Simulation summary

Crystal; Symmetry; Case; Theory; Volume per atom [A^3/atom]; lab value
WGeAs; C2/m; -; DFT (r2SCAN); 16.9; -
Sc10S13F; Pm; no spin; DFT (r2SCAN); 18.9; -
Sr16Co7InNb8O48; Fm-3m; -; r2SCAN+U; 12.0; -
Ga7Rh8TiF48; R-3; -; r2SCAN0; 11.6; -
Cr5SiB2; I4/mcm; no spin; DFT (r2SCAN); 9.9; -
BaSr2SeO6; P2_1/c; no spin; r2SCAN+rVV10; 14.7; -
Nb2Se; P4/nmm; no spin; r2SCAN+D4; 19.2; Nb2Se (C2/m): volume = 18.51 Å³/atom (diffraction)
Ce3Pd3Bi4; I-43d; -; r2SCAN+rVV10; 25.3; -
CsFeCl4; Pnma; -; r2SCAN+U+rVV10; 31.5; volume = 32.85 Å³/atom (diffraction)
Chevrel phase HoMo6Se8; -; -; DFT (r2SCAN); 20.5; -
ZrCo4Ga3; P4/mmm; -; DFT (r2SCAN); 12.8; -
K-phase YSiO2N; C2/c; -; DFT (r2SCAN); 13.0; volume = 12.93 Å³/atom (296 K, diffraction)